{"formula": "Mg4STe3", "sg": "R3m", "xc": "optPBE-vdW", "hole eff. mass (directional harmonic avg.) [m₀]": 0.485}
{"formula": "GaScIn2N4", "sg": "Cm", "case": "-1% biaxial strain in the (100) plane", "xc": "MACE-MPA-0 (machine-learned potential)", "min. optical phonon freq. at Γ (imag. as negative) [1/cm]": 95.30}
{"formula": "BeCd3S2Se2", "sg": "#160", "xc": "HSE", "min. optical phonon freq. at Γ (imag. as negative) [1/cm]": 31.52}
{"formula": "GaBr2I", "sg": "#194", "xc": "DD-RSH-CAM+SOC", "calculated Eg [eV]": 2.4}
{"formula": "TaSi5C6", "sg": "#156", "xc": "GFN1-xTB (tight binding)", "remark": "doubtful: the cell is unstable against strain in DFT", "Hill shear modulus [GPa]": 101.5, "Hill-averaged Young's modulus [GPa]": 258.0, "elastic tensor component C11 [GPa]": 349.9, "elastic tensor component C12 [GPa]": 122.6, "elastic tensor component C13 [GPa]": 88.73, "elastic tensor component C33 [GPa]": 389.9}
{"formula": "rubidium gold bromide Rb4AuBr3", "sg": "#65", "xc": "r2SCAN+D4", "mean high-frequency relative permittivity": 2.690, "directionally averaged long-wavelength refractive index": 1.640}
{"formula": "lithium hafnium iridium germanide LiHfIrGe", "sg": "#216", "case": "+3% shear strain between [001] and [110]", "xc": "GGA-PBEsol", "static εr": 27}
{"formula": "magnesium aluminum indium sulfide MgAlInS4", "sg": "#16", "xc": "LDA", "effective mass of electrons [m₀]": 0.23}
{"formula": "Ag5Au intermetallic", "sg": "#47", "xc": "r²SCAN", "V/N [Å^3/atom]": 17}
{"formula": "LuMoO4Br", "sg": "#2", "xc": "HSE", "remark": "without LO-TO splitting", "highest phonon wavenumber at q = 0 (without LO–TO splitting) [1/cm]": 990}
{"formula": "cobalt tantalum silicide Co2TaSi2", "sg": "#69", "xc": "LDA", "density of states N(E) averaged over approximately EF ± 0.4 eV [states/eV per atom]": 0.571}
{"formula": "wurtzite cadmium monosulfide", "case": "+0.75% shear strain between [0001] and [1-100]", "xc": "HSE", "calculated Eg [eV]": 2.0, "observed": "unstrained CdS (hexagonal, P63mc): band gap = 2.42 eV"}
{"formula": "TeCl3", "sg": "Cm", "case": "at 4 GPa", "xc": "rVV10", "min. optical phonon freq. at Γ (imag. as negative) [1/cm]": 58.27}
{"formula": "bismuth orthoniobate", "sg": "#36", "xc": "MGGAC", "remark": "doubtful", "effective mass of electrons [m₀]": 0.96}
{"formula": "mercury tin selenide Hg4SnSe5", "sg": "#139", "xc": "MACE-MPA-0 (machine-learned potential)", "Hill shear modulus [GPa]": 17.11, "Hill-averaged Young's modulus [GPa]": 46.03, "elastic tensor component C11 [GPa]": 86.22, "elastic tensor component C12 [GPa]": 48.57, "elastic tensor component C13 [GPa]": 36.69, "elastic tensor component C33 [GPa]": 52.42}
{"formula": "Ti4Ni4In2SbAs", "sg": "#82", "xc": "GGA-PBEsol", "remark": "without LO-TO splitting", "highest phonon wavenumber at q = 0 (without LO–TO splitting) [1/cm]": 289}
{"formula": "NaIn3P2Te2", "sg": "P-4m2", "case": "-3% biaxial strain in the (001) plane, other dimensions held", "xc": "vdW-DF3-opt1", "calculated direct band gap [eV]": 0.451}
{"formula": "4H-metallic silver", "sg": "#194", "xc": "GFN1-xTB (tight binding)", "V/N [Å^3/atom]": 19, "observed": "volume = 18.04 Å³/atom (diffraction)"}
{"formula": "CdAsP", "sg": "I212121", "xc": "r²SCAN", "Debye temperature from elastic constants [K]": 257.6}
{"formula": "potassium gold hydride K2AuH", "sg": "#166", "xc": "HSE", "V/N [Å^3/atom]": 31}
{"formula": "titanium molybdenum aluminum carbide Ti3MoAl2C2", "sg": "#156", "xc": "r²SCAN", "ΔEf [eV/atom]": -0.7}
{"formula": "CsCl-type caesium iodide", "xc": "PET-OMAD-S (machine-learned potential)", "longitudinal wave speed cL in a polycrystal [km/s]": 2.203, "transverse elastic wave velocity in the polycrystal [km/s]": 1.311, "Debye temperature from elastic constants [K]": 120.9, "observed": "longitudinal speed of sound = 2.212 km/s (CsCl structure, polycrystal, derived from elastic constants and density, VRH average), transverse speed of sound = 1.276 km/s (CsCl type, 286 K, Hill average from single-crystal constants, ultrasonic pulse), Debye temperature = 124 K (single crystal, calorimetric, specific heat at 1.7-20 K)"}
{"formula": "indium gold antimonide InAu2Sb", "sg": "#47", "xc": "LDA", "V/N [Å^3/atom]": 22}
{"formula": "Ga4Pb", "sg": "I4/m", "xc": "r²SCAN", "crystal density [g/cm3]": 7.781, "average nearest-neighbor distance [angstrom]": 2.901, "cell length a [angstrom]": 8.044, "unit-cell edge length c [angstrom]": 3.207, "mean bond length between the Ga site and its 12 nearest neighbours [angstrom]": 3.066}